compound, space group, system, functional, result, observed
CoWSi, "Cmcm, no. 63", -, r2SCAN+rVV10, centre of the filled Co d states -2.33 eV, -
CdAg2O4, "I41/a, no. 88", "(001) slab, against: water", "HSE06, with the vacuum from r2SCAN", ionisation energy by HSE06 7.16 eV; electron affinity by HSE06 5.01 eV, -
c-Na3PSe4, -, -, r²SCAN, electronic permittivity by r2SCAN 4.70, -
V7Mn, Im-3m, -, GGA-PBEsol, formation energy -0.1 eV/atom, -
Ir2FeHf, "P4/mmm, no. 123", no spin, r²SCAN, density 17.69 g/cm³; cohesive energy 6.71 eV/atom; states at Fermi level 1.39 per eV per atom, -
Eu2BiAs, P63/mmc, -, "r2SCAN+U, with Eu²⁺ and U = 5 eV", position of the lowest empty 4f level by r2SCAN+U 9.5 eV; position of the highest filled 4f level by r2SCAN+U -0.8 eV, -
Cs2SiF6, "Fm-3m, no. 225", -, r²SCAN, volume 19 Å³/atom, volume 19.52 Å³/atom (diffraction)
InIr2Ti2, "P4/mbm, no. 127", -, r²SCAN, formation energy -0.8 eV/atom, -